Co₂Ni [P3̄m1] by MACE-MPA-0 (machine-learned potential) (remark: without LO-TO splitting) => highest optical phonon frequency at Γ 237 cm-1
La₄Pd₃Li [Pmm2] by PET-OMAD-S (machine-learned potential) (remark: without LO-TO splitting) => highest optical phonon frequency at Γ 328 cm-1
Ba₃HfSnO₇ [I4mm] by MACE-MPA-0 (machine-learned potential) (remark: without LO-TO splitting) => highest optical phonon frequency at Γ 625 cm-1
SbAlF6 [R-3] by PET-OMat-S (machine-learned potential) (remark: without LO-TO splitting) => highest optical phonon frequency at Γ 584 cm-1
ordered Zr₀.₅Ti₁.₅Si [Fmm2] by PET-OMat-S (machine-learned potential) (remark: without LO-TO splitting) => highest optical phonon frequency at Γ 402 cm-1
MoCoPt₂ [P4/mmm] by EAM (force field) (remark: without LO-TO splitting) => highest optical phonon frequency at Γ 223 cm-1
SrCaTi2N4 [P4mm] by MACE-MPA-0+D3(BJ) (machine-learned potential) (remark: without LO-TO splitting) => highest optical phonon frequency at Γ 736 cm-1
RbZn₂I₅ [C2] by GGA-PBEsol (remark: without LO-TO splitting) => highest optical phonon frequency at Γ 207 cm-1
Hf5WZn2 [I4/mmm] by GGA-PBEsol (remark: doubtful: it relaxed to a cell whose proportions differ from the given one's by over 8%; without LO-TO splitting) => highest optical phonon frequency at Γ 169 cm-1
Ru5Rh3 [Im-3m] by PET-OMat-S (machine-learned potential) (remark: without LO-TO splitting) => highest optical phonon frequency at Γ 215 cm-1
In2Si2O7 [C2/m] by GGA-PBEsol (remark: without LO-TO splitting) => highest optical phonon frequency at Γ 1131 cm-1; vs measured: highest zone-centre phonon = 1175 cm⁻¹ (infrared spectroscopy)
Ti₂ZnN [R3̄m] by PET-MAD-S 1.6 (machine-learned potential) (remark: without LO-TO splitting) => highest optical phonon frequency at Γ 625 cm-1
MgCo₄In₃ [P4/mmm] by rVV10 (remark: without LO-TO splitting) => highest optical phonon frequency at Γ 281 cm-1
RuAgCo₂Al₄ [I4/mmm] by GGA-PBEsol (remark: without LO-TO splitting) => highest optical phonon frequency at Γ 377 cm-1
orthorhombic SiSe2 [Ibam] by rev-vdW-DF2 (remark: without LO-TO splitting) => highest optical phonon frequency at Γ 484 cm-1; vs measured: highest zone-centre phonon = 515 cm⁻¹ (bulk chain structure of edge-sharing tetrahedra, Raman)
YTi₃N₄ [P6₃/mmc] by PET-OMAD-S (machine-learned potential) (remark: without LO-TO splitting) => highest optical phonon frequency at Γ 609 cm-1
K₂PbTa₂O₇ [I4/mmm] by GGA-PBEsol (remark: without LO-TO splitting) => highest optical phonon frequency at Γ 796 cm-1
RuAuF₆ [R3̄m] by GGA-PBEsol (remark: without LO-TO splitting) => highest optical phonon frequency at Γ 609 cm-1
TaV₂C₂ [Cmc2₁] by SevenNet-l3i5 (machine-learned potential) (remark: without LO-TO splitting) => highest optical phonon frequency at Γ 656 cm-1
NbNi [Pmma] by PET-OMat-S (machine-learned potential) (remark: without LO-TO splitting) => highest optical phonon frequency at Γ 249 cm-1
TaMoW₂Co₈ [P3m1] by GGA-PBEsol (remark: without LO-TO splitting) => highest optical phonon frequency at Γ 415 cm-1
SrPd₃Ge [Imma] by PET-OMat-S (machine-learned potential) (remark: without LO-TO splitting) => highest optical phonon frequency at Γ 272 cm-1
In₂CN₂O₂ [P3̄m1] by r²SCAN (remark: without LO-TO splitting) => highest optical phonon frequency at Γ 2169 cm-1
CdHgSTe [P3m1], +0.5% biaxial strain in the (11-20) plane by PET-MAD-S 1.6 (machine-learned potential) (remark: without LO-TO splitting) => highest optical phonon frequency at Γ 234 cm-1
Sr₄PbSe₅ [I4/mmm] by SevenNet-l3i5 (machine-learned potential) (remark: without LO-TO splitting) => highest optical phonon frequency at Γ 155 cm-1
Ag₂CdGeS₂Se₂ [Fmm2] by SevenNet-0 (machine-learned potential) (remark: without LO-TO splitting) => highest optical phonon frequency at Γ 318 cm-1
Lu2PN2 [I4/mmm] by MACE-MPA-0 (machine-learned potential) (remark: without LO-TO splitting) => highest optical phonon frequency at Γ 531 cm-1
FeRhCu₂ [P4/mmm] by GGA-PBEsol (remark: without LO-TO splitting) => highest optical phonon frequency at Γ 256 cm-1
Y₂C₃N₆ [C2/m] by PET-MAD-S 1.6 (machine-learned potential) (remark: without LO-TO splitting) => highest optical phonon frequency at Γ 2043 cm-1
Ba₂OsCoO₆ [Fm3̄m] by MACE-MPA-0 (machine-learned potential) (remark: not the ground state; without LO-TO splitting) => highest optical phonon frequency at Γ 650 cm-1
BaAg₂SnSe₂Te₂ [Fmm2] by PET-OMAD-S (machine-learned potential) (remark: without LO-TO splitting) => highest optical phonon frequency at Γ 222 cm-1
ZnGa₂SnN₄ [Pm] by GGA-PBEsol (remark: without LO-TO splitting) => highest optical phonon frequency at Γ 684 cm-1